Q: What does r²SCAN+rVV10 give for LiCaI3 in P21/m?
A: The E_form is -1.64 eV per atom.

Task: estimate the HSE06 result for Cr2 O11 P3 in Cc, no. 9.
Answer: E_form -2.22 eV per atom

Q: What does LDA give for pilsenite (Bi4Te3)?
A: The E_form is -0.16 eV per atom.

Task: estimate the r²SCAN result for Li8 Nb7 O24 Ta1 in R3, no. 146.
Answer: E_form -2.81 eV per atom

Q: What does r²SCAN give for C36 HfZn2 in P6_3/mmc, no. 194?
A: The E_form is -0.29 eV per atom.

Q: What does r²SCAN give for Pd1 Sc4 Zn3 in Im-3m, no. 229?
A: The E_form is -0.54 eV per atom.

Task: estimate the r²SCANh result for CsLiCd3S4 in Cm (no spin).
Answer: E_form -1.07 eV per atom

Task: estimate the revTPSS result for BaCd in Pm-3m.
Answer: E_form -0.26 eV per atom

Task: estimate the r²SCAN+rVV10 result for SnTe (tin telluride) in Pnma, no. 62 (spin-paired calculation).
Answer: E_form -0.28 eV per atom
Experiment gives SnTe (Fm-3m) a formation enthalpy of -60.6 kJ/mol (give or take 0.043, at 298 K, by mass spectrometry of the vapour).

Q: What does r²SCAN+rVV10 give for LiNO3 (lithium nitrate) in R-3c, no. 167?
A: The E_form is -1.09 eV per atom.
When LiNO3 (R-3c) is measured, the formation enthalpy is -483.1 kJ/mol (298 K).

Q: What does r²SCAN give for hexagonal rhodium monoboride?
A: The E_form is -0.43 eV per atom.

Task: estimate the r²SCAN result for MnB4 (manganese tetraboride) in Im-3m, no. 229.
Answer: E_form 0.56 eV per atom